DFT results

Cr₂O₃ (R3̄c, rhombohedral) by r²SCAN → maximum atomic magnetic moment μ_max 2.35 μB, spontaneous magnetization 0.00 T, energy advantage of parallel spin alignment over the best alternative arrangement -72 meV per magnetic atom; vs lab value: ordered moment 2.8 μB (corundum, for Cr, neutron diffraction)
MnTa₃S₆ (Cmc2₁, orthorhombic) by r2SCAN+rVV10 → ρ_calc 6.77 g/cm3, energy of cohesion 5.90 eV per atom, Fermi-level density of states 0.329 per eV per atom
MoO3 (P212121) by r²SCAN → rigidity modulus 35 GPa, Young's modulus 84 GPa
ZnP₂ (I4₁/amd, tetragonal) by HSE06 → V/N 19.2 Å^3/atom; vs lab value: ZnP2 (P43212): volume 19.82 Å³/atom (diffraction)
NiScO3 (P21/c), (10-2) surface by r²SCAN → surface formation energy 1.61 J m⁻²
CaInN (Cmcm, orthorhombic) by r2SCAN+rVV10 → rigidity modulus 63 GPa, Young's modulus 151 GPa
NbNi5Zn2Sb2 (I4/mmm), (001) surface by r²SCAN → vacuum work function 3.92 eV
NaTi4SiN3 (Cmcm) by r²SCAN → rigidity modulus 50.7 GPa, Young's modulus 130 GPa
NiMnFeNbO₆ (R3, rhombohedral) by HSE06 → calculated Eg 2.43 eV
Ti5Ta2Si2N10 (P-3m1), rich: Si by r²SCAN → surface energy of the most stable facet and termination in the Si-rich limit 0.06 J m⁻², WF of the most easily formed facet in its most stable termination at the silicon-rich chemical potential limit 5.22 eV
Cu₂Au₄Al₃ (310) surface (Imm2, orthorhombic), slab: large by r²SCAN → DFT-r2SCAN adsorption energy of atomic hydrogen 0.03 eV, ΔE_CO* (r2SCAN) -0.70 eV, ΔE(H*) − ΔE(CO*) computed with r2SCAN 0.73 eV
CsPd4Se2Cl4 (I-42m) by r²SCAN → bulk modulus B 31 GPa
Sc₉Al (P6̄m2, hexagonal) by r²SCAN → rigidity modulus 36 GPa, Young's modulus 90 GPa
MgW₂N₄ (R3̄m, rhombohedral) by r²SCAN → calculated minimum direct band gap 1.86 eV
PrNiRhAs₂ (P4/nmm, tetragonal), compare: mixture by RPBE (remark: 4f moments left out) → largest atomic magnetic moment calculated with the RPBE functional 0.00 μB
CuBe₂InTe₄ (I4̄, tetragonal), Hᵢ by the study of a defect (r2SCAN+rVV10, against HSE06's band edges) → defect formation energy at mid-gap under the most favorable growth conditions 2.01 eV
ordered CdGe₀.₅Si₀.₅P₂ (I4̄, tetragonal), In_Cd by derived from HSE06, and from the study of a defect (r2SCAN, against HSE06's band edges, with one trapped carrier's self-interaction removed) → ionized donor formation energy with the Fermi level at the conduction band minimum 1.32 eV
MoAlB MAB phase (010) surface (Cmcm, orthorhombic) by the study of adsorption in HSE06 (starting from r2SCAN's structures) → HSE06-calculated hydrogen adsorption energy ΔE_H -0.75 eV
ThNi₃ (Cmcm, orthorhombic) by r2SCAN+rVV10 → enthalpy of formation -0.28 eV per atom
Ti₃Au₃C₂ (R3̄m, rhombohedral) by r²SCAN → bulk modulus B 172 GPa
LiBaMgGaSiN₄ (I4₁/a, tetragonal) by an estimate of Ce³⁺'s light (r2SCAN+U ΔSCF and a learned potential's force constants, scaled to measurement) → estimated Ce³⁺ 5d→4f emission energy 2.23 eV
Li₃Sc₅Co₄ (P4/mmm, tetragonal) by r²SCAN → rigidity modulus 32 GPa, Young's modulus 76 GPa
B2 ScIr (210) surface (Pm3̄m, cubic) by r²SCAN → vacuum work function 3.58 eV
ZrTaN (110) surface (P4/nmm, tetragonal), slab: large by RPBE → E_ads of CO (RPBE) -2.84 eV